Simulation summary

[EAM (force field)] Ta3Pd2 (space group I4/mmm, no. 139), biaxially strained by +3% in the (100) plane: volume = 17.5 Å³ per atom
[MACE-MPA-0 (machine-learned potential)] YIr2B2 (space group Fddd, no. 70) (remark: doubtful: it relaxed to a cell whose proportions differ from the given one's by over 8%): volume = 14.8 Å³ per atom; vs experiment: volume 14.40 Å³/atom (diffraction)
[r2SCAN] Ag2GeTe3 (space group Cmc21, no. 36), biaxially strained by -1.5% in the (100) plane: volume = 30.9 Å³ per atom
[PBEsol] Ca2VO4 (space group I-42d), no spin: volume = 14.6 Å³ per atom
[rev-vdW-DF2] TiV3SSe7 (space group Pm, no. 6): volume = 20.1 Å³ per atom
[PBEsol] Pt2Ni3Si4 (space group P3m1, no. 156): volume = 13.8 Å³ per atom
[PBEsol] TiV2TaSi4 (space group Pmm2, no. 25): volume = 14.0 Å³ per atom
[BLYP] LaHfSbO6 (space group P312, no. 149), biaxially strained by +1% in the (11-20) plane: volume = 15.7 Å³ per atom
[PBEsol] LuBiO2 (space group R-3m, no. 166), uniaxial strain ∥ [0001]: +1.5%: volume = 17.5 Å³ per atom
[r2SCAN] AgH2PO4 (space group Fdd2, no. 43): volume = 10.4 Å³ per atom
[PBEsol] Ca2IrGaO6 (space group C2/m, no. 12), biaxially strained by +0.75% in the (010) plane: volume = 11.3 Å³ per atom
[PBEsol] HfZr3Pb2As2 (space group P3m1): volume = 22.1 Å³ per atom
[r2SCAN] CaNi2Sb2 (space group I4/mmm, no. 139): volume = 20.2 Å³ per atom
[MACE-MPA-0+D3(BJ) (machine-learned potential)] YGaS3 (space group Pnma): volume = 19.5 Å³ per atom
[PET-OMat-S (machine-learned potential)] YNi5Al2 (space group I4/mmm, no. 139): volume = 13.2 Å³ per atom
[r2SCAN+rVV10] BN (space group P-6m2), +1% uniaxial strain along [1-100]: volume = 8.8 Å³ per atom; vs experiment: unstrained BN (F-43m): volume 5.91 Å³/atom (diffraction)
[PBEsol] Li2InScSSe3 (space group P1, no. 1): volume = 25.0 Å³ per atom
[PBEsol] Mn4Co3Pd (space group P4/mmm): volume = 11.9 Å³ per atom
[GFN1-xTB (tight binding)] silicon-III: volume = 20.2 Å³ per atom; vs experiment: volume 18.26 Å³/atom (diffraction)
[r2SCAN+rVV10] Ca3Ni7SiGe (space group R3m, no. 160): volume = 14.6 Å³ per atom
[PBEsol] AgIn2F7 (space group R-3m, no. 166): volume = 13.2 Å³ per atom
[r2SCAN] RuCuAl4 (space group P4/mmm, no. 123), biaxially strained by +2.25% in the (001) plane: volume = 16.7 Å³ per atom
[PET-MAD-S 1.6 (machine-learned potential)] Na2HgSnS2Te2 (space group Fmm2, no. 42): volume = 32.4 Å³ per atom
[rVV10] C10H8Br2Cl2N2Pd (space group P-1, no. 2): volume = 13.7 Å³ per atom; vs experiment: volume 14.00 Å³/atom (150 K, diffraction)
[PBEsol] fluorite zirconia: volume = 10.8 Å³ per atom; vs experiment: volume 10.99 Å³/atom (diffraction)
[PET-MAD-S 1.6 (machine-learned potential)] dimolybdenum nitride (space group P42/mnm, no. 136): volume = 12.3 Å³ per atom; vs experiment: Mo2N (I41/amd): volume 11.76 Å³/atom (diffraction)
[PBEsol] In8AlGaAs10 (space group Cm), -2% uniaxial strain along [010]: volume = 26.9 Å³ per atom
[r2SCAN] YZr7 (space group Immm, no. 71): volume = 24.5 Å³ per atom
[HSE06+D3] C6H11AuCl2S3 (space group P212121, no. 19), uniaxial strain ∥ [001]: +1%: volume = 12.7 Å³ per atom; vs experiment: unstrained C6H11AuCl2S3 (P212121): volume 12.50 Å³/atom (173 K, diffraction)
[PBEsol] NaLiNb2S4 (space group P-3m1, no. 164): volume = 16.4 Å³ per atom
[BEEF-vdW] PbSnBeSe3 (space group I4mm, no. 107): volume = 26.7 Å³ per atom
[HSE06] InAl6P7 (space group R3m, no. 160), uniaxial strain ∥ [11-20]: -2%: volume = 20.9 Å³ per atom